First-principles data

Compound  Space group  Case  Method  Remark  Result  measured
EuCuO2  R-3m  -  LDA  -  average DOS within approximately ±0.2 eV of the Fermi level 1.230 states/eV per atom; mean Fermi speed 0.952 10⁵ m/s; spin polarisation in the vicinity of the Fermi level 100 %; maximum local spin moment 6.145 Bohr magnetons  -
CSi7  Cm, No. 8  +1.5% biaxial strain in the (001) plane  GGA-PBEsol  -  average DOS within approximately ±0.2 eV of the Fermi level 0.076 states/eV per atom; E_strained − E_unstrained 4.941 meV atom⁻¹; mean in-plane stress σ_∥ (positive = tensile) 2.980 GPa  -
CaCu5-type Co5La  -  -  LAK  -  average DOS within approximately ±0.2 eV of the Fermi level 1.151 states/eV per atom; spin polarisation in the vicinity of the Fermi level -75.09 %; maximum local spin moment 1.817 Bohr magnetons  ordered moment 1.76 μB (for Co, 293 K, time-of-flight neutron powder diffraction)
Ni6GaBi  Pmm2  +4.5% biaxial strain in the (010) plane  GGA-PBE  doubtful  average DOS within approximately ±0.2 eV of the Fermi level 0.942 states/eV per atom  -
HfTiNi2Si4  Pm  +2% uniaxial strain along [100]  GGA-PBE  -  average DOS within approximately ±0.2 eV of the Fermi level 0.565 states/eV per atom; E_strained − E_unstrained 2.916 meV atom⁻¹; stress along the uniaxial loading direction (positive for tension) 3.527 GPa  -
SnCuS2  P4mm, No. 99  -  SCAN  -  average DOS within approximately ±0.2 eV of the Fermi level 0.341 states/eV per atom; mean Fermi speed 6.111 10⁵ m/s  -
PtWS4  P-6m2, No. 187  -  r²SCAN  -  average DOS within approximately ±0.2 eV of the Fermi level 0.436 states/eV per atom  -
Pt  Fm-3m  -  r²SCAN  -  average DOS within approximately ±0.2 eV of the Fermi level 1.727 states/eV per atom; mean Fermi speed 4.335 10⁵ m/s  -
Ti4Cr2CN  P-3m1  -  GGA-PBE  -  average DOS within approximately ±0.2 eV of the Fermi level 0.615 states/eV per atom; spin polarisation in the vicinity of the Fermi level 3.18 %; maximum local spin moment 2.255 Bohr magnetons  -
Ga3P2Sb  P3m1, No. 156  -  GGA-PBE  -  average DOS within approximately ±0.2 eV of the Fermi level 0.028 states/eV per atom  -
PdNiGeSi  Pmn21  -0.5% biaxial strain in the (100) plane  r²SCAN  -  average DOS within approximately ±0.2 eV of the Fermi level 0.304 states/eV per atom; E_strained − E_unstrained 0.197 meV atom⁻¹; mean in-plane stress σ_∥ (positive = tensile) -0.147 GPa  -
Bi3AlIn2  P3m1, No. 156  -  GGA-PBEsol  -  average DOS within approximately ±0.2 eV of the Fermi level 0.069 states/eV per atom; G_Hill 15.97 GPa; Hill Young's modulus E_H 42.00 GPa; elastic constant C11 61.76 GPa; elastic constant C12 28.08 GPa; elastic constant C13 23.60 GPa  -
beta-WB  Cmcm  -  WC  -  average DOS within approximately ±0.2 eV of the Fermi level 0.396 states/eV per atom; mean Fermi speed 6.667 10⁵ m/s  -
CuNd2O4  I4/mmm, No. 139  -  GGA-PBEsol  -  average DOS within approximately ±0.2 eV of the Fermi level 1.633 states/eV per atom; spin polarisation in the vicinity of the Fermi level 95.44 %; maximum local spin moment 2.721 Bohr magnetons  ordered moment 1.3 μB (for Nd, 0.4 K, neutron diffraction)
Si2C3  R3m, No. 160  -  rev-vdW-DF2  -  average DOS within approximately ±0.2 eV of the Fermi level 0.154 states/eV per atom  -
Pt4SiGe3  Pm, No. 6  +3% biaxial strain in the (100) plane  WC  -  average DOS within approximately ±0.2 eV of the Fermi level 0.345 states/eV per atom  -
Heusler SnCuRh2  Fm-3m, No. 225  +3.6% biaxial strain in the (001) plane, other dimensions held  r²SCAN  -  average DOS within approximately ±0.2 eV of the Fermi level 0.394 states/eV per atom; mean Fermi speed 5.242 10⁵ m/s; E_strained − E_unstrained 44.38 meV atom⁻¹; mean in-plane stress σ_∥ (positive = tensile) 12.57 GPa  -
ReMoS4  -  isolated sheet, +3% biaxial strain in its plane  GGA-PBEsol  -  average DOS within approximately ±0.2 eV of the Fermi level 0.574 states/eV per atom; E_strained − E_unstrained 16.22 meV atom⁻¹; mean in-plane 2D stress (positive = tensile) 2.442 N/m  -
GaCu3Ni3Li  Amm2, No. 38  on the lattice of LiNi3Cu3Sn  AM05  -  average DOS within approximately ±0.2 eV of the Fermi level 0.578 states/eV per atom  -
Zr4HfN5  C2/m, No. 12  -  GGA-PBEsol  -  average DOS within approximately ±0.2 eV of the Fermi level 0.323 states/eV per atom  -
Hf2CN  C2/m, No. 12  on the lattice of Nb2CN  GGA-PBE  -  average DOS within approximately ±0.2 eV of the Fermi level 0.212 states/eV per atom  -
rock-salt SiC  Fm-3m  -  GGA-PBE  -  average DOS within approximately ±0.2 eV of the Fermi level 0.148 states/eV per atom; structural energy difference relative to the R3m form 738.9 meV atom⁻¹; mean Fermi speed 5.056 10⁵ m/s  -
PbRu2SnO6  P4/mmm  at 4 GPa  GGA-PBEsol  -  average DOS within approximately ±0.2 eV of the Fermi level 0.972 states/eV per atom  -
AgFe2LiO6  R32, No. 155  -  GGA-PBEsol  doubtful  average DOS within approximately ±0.2 eV of the Fermi level 0.492 states/eV per atom; spin polarisation in the vicinity of the Fermi level -16.85 %  -